Simulation summary

InTe (space group P63/mmc) / r2SCAN+rVV10 (remark: without LO-TO splitting) / ω_max(Γ): 206 1/cm
Se (space group P3121), +1% uniaxial strain along [0001] / PBE+D3(BJ) (remark: without LO-TO splitting) / ω_max(Γ): 200 1/cm [observed: unstrained Se (trigonal, P3121): highest zone-centre phonon 29.5 meV (A1 mode, Raman)]
AsGaInN (space group I212121) / SevenNet-0 (machine-learned potential) (remark: without LO-TO splitting) / ω_max(Γ): 391 1/cm
GeO4Zr (space group Cmmm) / GGA-PBEsol (remark: without LO-TO splitting) / ω_max(Γ): 781 1/cm [observed: GeO4Zr (I41/a): highest zone-centre phonon 802 cm⁻¹ (powder, Raman spectroscopy)]
H2O3PRbTe (space group Cm) / MACE-MPA-0 (machine-learned potential) (remark: without LO-TO splitting) / ω_max(Γ): 2753 1/cm
InGa2Al2Sb5 (space group Imm2) / GGA-PBEsol (remark: without LO-TO splitting) / ω_max(Γ): 325 1/cm
ordered Hf0.25Zr0.75O2 (space group P1) / SevenNet-l3i5 (machine-learned potential) (remark: without LO-TO splitting) / ω_max(Γ): 721 1/cm
B2 AuCd (space group Pm-3m), +0.8% biaxial strain in the (001) plane / GGA-PBEsol (remark: without LO-TO splitting) / ω_max(Γ): 125 1/cm
CuLaOS (space group P4/nmm), +1.5% biaxial strain in the (110) plane, other dimensions held / GGA-PBE (remark: without LO-TO splitting) / ω_max(Γ): 442 1/cm
Si9C (space group Cm) / GFN1-xTB (tight binding) (remark: without LO-TO splitting) / ω_max(Γ): 576 1/cm
MgSiO3 (space group R3c) / rigid-ion Morse (force field) (remark: without LO-TO splitting) / ω_max(Γ): 950 1/cm [observed: MgSiO3 (R-3): highest zone-centre phonon 802 cm⁻¹ (powder, 293 K, Raman spectroscopy)]
BiCs4I12Nb (space group R-3m) / PET-OMat-S (machine-learned potential) (remark: without LO-TO splitting) / ω_max(Γ): 186 1/cm
O5SiW (space group Pm) / CHGNet 0.3.0 (machine-learned potential) (remark: without LO-TO splitting) / ω_max(Γ): 988 1/cm
As3Ga2In2Sb (space group R3m) / GFN1-xTB (tight binding) (remark: without LO-TO splitting) / ω_max(Γ): 247 1/cm
Ge2SeSnTe2 (space group Imm2) / MACE-MPA-0 (machine-learned potential) (remark: without LO-TO splitting) / ω_max(Γ): 172 1/cm
ordered AlP0.5Sb0.5 (space group P-4m2) / PBEsol+D3(BJ) (remark: without LO-TO splitting) / ω_max(Γ): 402 1/cm
BN (space group P-6m2) / optB88-vdW (remark: without LO-TO splitting) / ω_max(Γ): 1340 1/cm [observed: BN (hexagonal, P63/mmc): highest zone-centre phonon 1370 cm⁻¹ (Lorentz oscillator parameters from literature infrared data)]
zinc-blende GeC (space group F-43m), +3% biaxial strain in the (001) plane / GGA-PBEsol (remark: without LO-TO splitting) / ω_max(Γ): 632 1/cm
Te2Zr, two-dimensional (2D) nanosheet, +1% uniaxial strain along a shortest lattice vector / GGA-PBEsol (remark: without LO-TO splitting) / ω_max(Γ): 218 1/cm
ordered Ge0.25Si0.75 (space group R3m), +2.4% biaxial strain in the (0001) plane, other dimensions held / GGA-PBEsol (remark: without LO-TO splitting) / ω_max(Γ): 465 1/cm [observed: Ge0.25Si0.75 (diamond-type random alloy, Fd-3m): highest zone-centre phonon 502 cm⁻¹ (film, 300 K, Raman scattering)]
Ba2ZrTiO6 (space group P4/mmm) / rigid-ion Morse (force field) (remark: without LO-TO splitting) / ω_max(Γ): 855 1/cm
ordered Ge0.75Si0.25 (space group P-3m1), +1.6% uniaxial strain along [0001] / RPBE (remark: without LO-TO splitting) / ω_max(Γ): 366 1/cm
BiCs2F6Na (space group Fm-3m), on the lattice of Cs2CuBiF6 / GGA-PBEsol (remark: without LO-TO splitting) / ω_max(Γ): 476 1/cm
Li2MgPb (space group Fm-3m) / PET-MAD-S 1.6 (machine-learned potential) (remark: without LO-TO splitting) / ω_max(Γ): 325 1/cm
dolomite-type B2BaO6Ti, +1% uniaxial strain along [0001] / GGA-PBEsol (remark: without LO-TO splitting) / ω_max(Γ): 1216 1/cm
AgBa2Sb (space group Fm-3m) / r²SCAN (remark: without LO-TO splitting) / ω_max(Γ): 91 1/cm
hcp Hf (space group P63/mmc), +1.5% biaxial strain in the (10-10) plane / PET-OMAD-S (machine-learned potential) (remark: without LO-TO splitting) / ω_max(Γ): 103 1/cm
ordered Cd0.5Zn0.5O (space group Pmc21), +2.25% biaxial strain in the (010) plane, other dimensions held / GGA-PBEsol (remark: without LO-TO splitting) / ω_max(Γ): 489 1/cm
HfWSi (space group P3m1) / r²SCAN (remark: without LO-TO splitting) / ω_max(Γ): 435 1/cm
BiNbO4 (space group Cmmm) / GGA-PBEsol (remark: without LO-TO splitting) / ω_max(Γ): 733 1/cm [observed: BiNbO4 (Pnna): highest zone-centre phonon 894 cm⁻¹ (powder, Raman scattering at room temperature)]
CuAu-I-type GaSb0.5As0.5, +0.8% biaxial strain in the (100) plane / PET-OMat-S (machine-learned potential) (remark: without LO-TO splitting) / ω_max(Γ): 228 1/cm
LiGaF4 (space group R-3m) / PET-MAD-S 1.6+D3(BJ) (machine-learned potential) (remark: without LO-TO splitting) / ω_max(Γ): 593 1/cm